[r2SCAN] Pd8Ga2Sn (space group C2/m): average volume per atom = 15.3 Å3/atom
[r2SCAN] Au₄NiY₅ (space group P4/mmm, #123): average volume per atom = 22.3 Å3/atom
[r2SCAN] ordered PtZn₂Ga₀.₅Al₀.₅ (space group P6̄m2, #187): average volume per atom = 15.5 Å3/atom
[r2SCAN] Cs2K2IrO6 (space group C2/m): average volume per atom = 20.4 Å3/atom
[r²SCAN+rVV10] Ba₄N (space group P1̄, #2): average volume per atom = 48.2 Å3/atom
[r2SCAN] Sn₂Al₂Ra (space group I4/mmm, #139): average volume per atom = 29.7 Å3/atom
[r²SCAN+rVV10] C₅H₉Br₃O₂ (space group P2₁/m, #11): average volume per atom = 11.5 Å3/atom; vs experiment: volume 12.35 Å³/atom (200 K, diffraction)
[r2SCAN] Mn₂LaAsN₂ (space group P2₁/m, #11): average volume per atom = 15.6 Å3/atom